{"compound": "La2ScCl9", "space_group": "P6_3", "method": "hybrid DFT (HSE06)", "computed direct gap Eg^dir [eV]": 5.54, "ρ_calc [g/cm³]": 2.89}
{"compound": "Na2Mo3S13", "space_group": "Cm", "method": "DFT (r2SCAN)", "computed direct gap Eg^dir [eV]": 1.65}
{"compound": "Sr2As2O3Se2", "space_group": "C2/c", "method": "hybrid DFT (HSE06)", "computed direct gap Eg^dir [eV]": 3.22}
{"compound": "RbPb2Br5", "space_group": "I4/mcm", "measured": "optical gap = 3.47 eV (polarized optical absorption edge)", "method": "hybrid DFT (HSE06)", "computed direct gap Eg^dir [eV]": 3.96}
{"compound": "CsInTe2", "space_group": "I4/mcm", "method": "DFT-PBE", "computed direct gap Eg^dir [eV]": 1.56}
{"compound": "Li3Ni3MnO8", "space_group": "C2/m", "method": "DFT (r2SCAN)", "computed direct gap Eg^dir [eV]": 0.43}
{"compound": "AsI3", "space_group": "R-3", "method": "r²SCAN+rVV10", "computed direct gap Eg^dir [eV]": 2.38}
{"compound": "NaNiF3", "space_group": "Pm-3m", "method": "r²SCAN+U", "computed direct gap Eg^dir [eV]": 5.11}
{"compound": "Na3ThCl7", "space_group": "P6_3mc", "method": "r²SCAN+rVV10", "computed direct gap Eg^dir [eV]": 4.42}
{"compound": "S8I", "space_group": "P-1", "method": "r²SCAN+D4", "computed direct gap Eg^dir [eV]": 2.27}
{"compound": "Tl3VS4", "space_group": "I-43m", "measured": "band gap = 1.8 eV", "method": "hybrid DFT (HSE06)", "computed direct gap Eg^dir [eV]": 2.82}
{"compound": "Cs2CuAs", "space_group": "Cmcm", "method": "hybrid DFT (HSE06)", "computed direct gap Eg^dir [eV]": 1.77}
{"compound": "Li2MgI4", "space_group": "I-42m", "method": "hybrid DFT (HSE06)", "computed direct gap Eg^dir [eV]": 4.97}
{"compound": "BiSeI", "space_group": "P63mc", "measured": "BiSeI (Pnma): smallest direct gap = 1.39 eV (film, room-temperature photoluminescence peak), optical gap = 1.32 eV (light polarised E perpendicular to c), density = 7.16 g/cm³ (298 K, X-ray)", "method": "HSE06+D3", "computed direct gap Eg^dir [eV]": 2.00, "computed fundamental gap including spin–orbit effects [eV]": 0.73, "ρ_calc [g/cm³]": 7.08, "ΔE vs. competing phases [meV/atom]": 26}
{"compound": "Pb2BiO2I3", "space_group": "P4mm", "method": "hybrid DFT (HSE06)", "computed direct gap Eg^dir [eV]": 2.00}
{"compound": "CsK3F4", "space_group": "R-3m", "method": "hybrid DFT (HSE06)", "computed direct gap Eg^dir [eV]": 7.84, "ρ_calc [g/cm³]": 3.17, "ΔE vs. competing phases [meV/atom]": 17}